First-principles data

Q: What does r²SCAN give for AgY2Ge2 (space group P4/mbm, No. 127) (ε_biax = -1% in the (100) plane)?
A: The calculated band gap is 0.00 eV.

Experiment gives unstrained InN (zincblende, F-43m) a band gap of 0.61 eV (direct).
Task: estimate the HSEsol result for InN (space group F-43m) (-4.5% biaxial strain in the (001) plane).
Answer: calculated band gap 0.30 eV

Task: estimate the BLYP result for ZrNbIr2 (space group Pm, No. 6) (cell parameters taken from ZrNbNi2).
Answer: calculated band gap 0.00 eV

Q: What does GGA-PBE give for CoNi3Si8 (space group Cmmm, No. 65) (uniaxial [010] strain of +3%)?
A: The calculated band gap is 0.00 eV.

Q: What does GW (G₀W₀@PBE) give for Al2SeS (space group R3m, No. 160)?
A: The calculated band gap is 2.19 eV.

Task: estimate the WC result for GaAlAs2 (space group P3m1) (+3% biaxial strain in the (0001) plane).
Answer: calculated band gap 0.31 eV

Task: estimate the HSEsol result for Li8HfO6 (space group R-3) (-1.5% biaxial strain in the (0001) plane).
Answer: calculated band gap 7.16 eV

Q: What does GGA-PBE give for Hf4ZrC5 (space group R-3m, No. 166) (ε_biax = +1% in the (0001) plane)?
A: The calculated band gap is 0.00 eV.

Task: estimate the WC result for SrPbRu2O6 (space group I-42m, No. 121) (ε_biax = -2% in the (110) plane).
Answer: calculated band gap 0.00 eV

Task: estimate the PBE+D3(BJ) result for SnZnO2 (space group P4mm, No. 99) (pressure: 2 GPa).
Answer: calculated band gap 1.13 eV

Experimentally, unstrained AgInO2 (3-layer polytype, R-3m) has a band gap of 2.1 eV (powder, diffuse reflectance).
Task: estimate the HSE06@PBE result for 2H-AgInO2 (-3% biaxial strain parallel to (0001), zero out-of-plane strain).
Answer: calculated band gap 1.51 eV

Measurements on BaS (Fm-3m) find a band gap of 4.0 eV.
Task: estimate the r²SCAN result for rock-salt BaS (space group Fm-3m).
Answer: calculated band gap 2.54 eV